We ran DFT (PBEsol) on YCrGa$_5$ (P4/mmm, tetragonal) (no spin) and found that its a-axis lattice constant is 4.237 Å, its c lattice constant is 6.793 Å, its density is 6.666 g/cm^3 and its mean nearest-neighbour (NN) spacing is 2.627 Å.

We ran r2SCAN meta-GGA on Sc3Cu2Li (P4/mmm) and found that its formation energy from the elements is -0.13 eV atom⁻¹.

We ran r2SCAN+rVV10 on HfGaS$_2$ (R$\bar{3}$m, rhombohedral) and found that its formation energy from the elements is -1.21 eV atom⁻¹.

When Au$_2$InSb (P4/mmm, tetragonal) is calculated with r2SCAN meta-GGA, the density is 11.39 g/cm^3, the mean nearest-neighbour (NN) spacing is 2.839 Å, the a-axis lattice constant is 4.015 Å, the c lattice constant is 5.704 Å and the ⟨d$_{NN}$⟩ (In site, 6-fold coordination) is 2.843 Å.

When LuFeSi (P4/nmm, tetragonal) is calculated with mBEEF (remark: doubtful: a missing or small moment may come from starting with too little spin, or none), the formation energy from the elements is -0.52 eV atom⁻¹.

When Au$_3$Ag$_4$Zn$_2$In$_3$ (P3m1, trigonal) is calculated with r2SCAN meta-GGA, the density is 11.13 g/cm^3, the mean nearest-neighbour (NN) spacing is 2.842 Å, the a-axis lattice constant is 3.075 Å, the c lattice constant is 27.27 Å and the ⟨d$_{NN}$⟩ (Zn site, 12-fold coordination) is 2.945 Å.

When Cu$_2$LaYS$_4$ (I$\bar{4}$m2, tetragonal) is calculated with r2SCAN meta-GGA, the formation energy from the elements is -1.42 eV atom⁻¹.

When Mg$_3$SnSi$_2$O$_8$ (C2/m, monoclinic) is calculated with DFT (PBEsol), the optical transition energy (median) is 8.142 eV and the hole effective mass m$_h$* harmonically averaged over directions is 2.340 m_0.

We ran optB88-vdW on Co$_2$Ga$_2$Se$_5$ (P$\bar{3}$m1, trigonal) (at 3 GPa) (remark: doubtful) and found that its DOS within ~0.2 eV of E$_F$ is 0.338 states/eV per atom.

When Pd$_5$Cu$_3$ (P4/mmm, tetragonal) (on the lattice of Au5Cu3) is calculated with HSEsol, the theoretical bandgap energy is 0.00 eV.

When Sr$_2$CdZnO$_2$S$_2$ (P3m1, trigonal) is calculated with HSEsol, the θ$_D$ from elastic constants is 316.5 K.

We ran HSE06 hybrid DFT on Cu$_3$AgCd$_2$Si$_2$Te$_8$ (C2, monoclinic) and found that its theoretical bandgap energy is 1.23 eV.

When MnLi$_2$SiTe$_4$ (I$\bar{4}$2m, tetragonal) (on the lattice of MgLi2SiTe4) is calculated with DFT (PBEsol), the θ$_D$ from elastic constants is 168.0 K.

We ran vdW-DF2 on CuNi$_2$IO$_6$ (R3, rhombohedral) (remark: doubtful: it includes the strain energy of another functional's geometry) and found that its formation energy from the elements is -0.65 eV atom⁻¹.

We ran r2SCAN meta-GGA on La$_3$TiAl$_2$O$_9$ (P$\bar{3}$m1, trigonal) (+3% biaxial strain in the (11-20) plane, other dimensions held) and found that its maximum local spin moment is 0.752 Bohr magnetons, its energy relative to the unstrained structure is 16.44 meV/atom and its ⟨σ$_∥$⟩ (tension positive) is 11.03 GPa.

When NiTa2O6 (Cmmm) is calculated with r2SCAN meta-GGA (remark: not the ground state; doubtful), the electron effective mass is 0.87 m_0.

We ran r2SCAN meta-GGA on MnSeTe (P3m1, trigonal) and found that its DOS within ~0.2 eV of E$_F$ is 0.359 states/eV per atom, its avg. Fermi velocity v$_F$ is 5.150 10⁵ m/s, its electron spin polarization in an energy window around E$_F$ is 64.06 % and its maximum local spin moment is 3.598 Bohr magnetons.

We ran DFT (PBEsol) on LuGe (Cmcm) (on the lattice of YGe) and found that its DOS within ~0.2 eV of E$_F$ is 0.469 states/eV per atom, its avg. Fermi velocity v$_F$ is 5.029 10⁵ m/s, its polycrystalline shear modulus in the Voigt-Reuss-Hill approximation is 46.02 GPa, its isotropic Young's modulus in the Voigt–Reuss–Hill (VRH) scheme is 111.6 GPa, its ν (Hill average) is 0.213 and its longitudinal sound velocity v$_l$ (polycrystalline) is 3.675 km/s.

We ran PET-OMat-S (machine-learned potential) on Sc$_2$Co$_3$Sn$_2$ (R3m, rhombohedral) and found that its polycrystalline shear modulus in the Voigt-Reuss-Hill approximation is 60.02 GPa, its isotropic Young's modulus in the Voigt–Reuss–Hill (VRH) scheme is 153.8 GPa, its elastic stiffness c11 is 197.2 GPa, its elastic stiffness c12 is 82.26 GPa, its elastic stiffness c13 is 78.12 GPa and its elastic stiffness c33 is 181.5 GPa.

We ran r2SCAN meta-GGA on Zr2CoGe (P21/m) (+1% biaxial strain in the (010) plane) and found that its a-axis lattice constant is 5.477 Å, its lattice parameter b is 3.709 Å, its c lattice constant is 7.560 Å, its density is 7.276 g/cm^3, its mean nearest-neighbour (NN) spacing is 2.545 Å and its distance from zirconium to the closest atom in its first coordination shell is 2.613 Å.

We ran GAM on Ta$_3$Nb$_2$Rh (P4/mmm, tetragonal) (+1.5% biaxial strain in the (001) plane, other dimensions held) and found that its DOS within ~0.2 eV of E$_F$ is 0.901 states/eV per atom.

When RhCu$_7$ (Fm$\bar{3}$m, cubic) is calculated with PET-MAD-S 1.6 (machine-learned potential), the longitudinal sound velocity v$_l$ (polycrystalline) is 4.929 km/s, the transverse wave speed c$_T$ in a polycrystalline solid is 2.531 km/s and the θ$_D$ from elastic constants is 370.0 K.

We ran M06-HF on double perovskite NaLa$_2$TaO$_6$ (-1.5% biaxial strain in the (001) plane) and found that its theoretical smallest valence-to-conduction band gap at the same k-point is 12.85 eV.

When Ba$_2$ZnS$_3$ (Pnma, orthorhombic) (+1.6% biaxial strain in the (001) plane, other dimensions held) is calculated with GW (G0W0 from r2SCAN), the theoretical smallest valence-to-conduction band gap at the same k-point is 3.293 eV. Measurements on unstrained Ba2ZnS3 (Pnma) find a band gap of 3.18 eV (powder, optical absorption spectrum).

We ran PBEsol+SOC on TaAg$_5$ (P4/mmm, tetragonal) and found that its DOS within ~0.2 eV of E$_F$ is 0.559 states/eV per atom.

We ran DFT (PBEsol) on Ti3CoPt2Si3 (P3m1) (+1% biaxial strain in the (0001) plane) and found that its cell volume per atom is 16.2 Å^3/atom.

We ran QSGW on magnesia (Fm$\bar{3}$m, cubic) and found that its theoretical smallest valence-to-conduction band gap at the same k-point is 8.954 eV. In the lab, MgO (Fm-3m) shows a band gap of 7.8 eV (direct).

When Ba2NiAl (R3m) is calculated with r2SCAN meta-GGA, the formation energy from the elements is -0.12 eV atom⁻¹.

When Hf4Ti2SiGe3 (Amm2) (+2.4% uniaxial strain along [100], other dimensions held) is calculated with DFT-LDA, the DOS within ~0.2 eV of E$_F$ is 0.942 states/eV per atom.

When FeCoAl (P3m1, trigonal) is calculated with DFT (PBEsol), the formation energy from the elements is -0.38 eV atom⁻¹.

When Sr$_3$LaRuZnO$_8$ (Amm2, orthorhombic) (-0.8% biaxial strain in the (100) plane) is calculated with r2SCAN meta-GGA, the cell volume per atom is 13.8 Å^3/atom.

When BaSi2 (P4332) (+0.75% biaxial strain in the (001) plane) is calculated with DFT (PBEsol), the theoretical bandgap energy is 0.00 eV. In the lab, unstrained BaSi2 (orthorhombic BaSi2 type, Pnma) shows a band gap of 1.3 eV (300 K, indirect).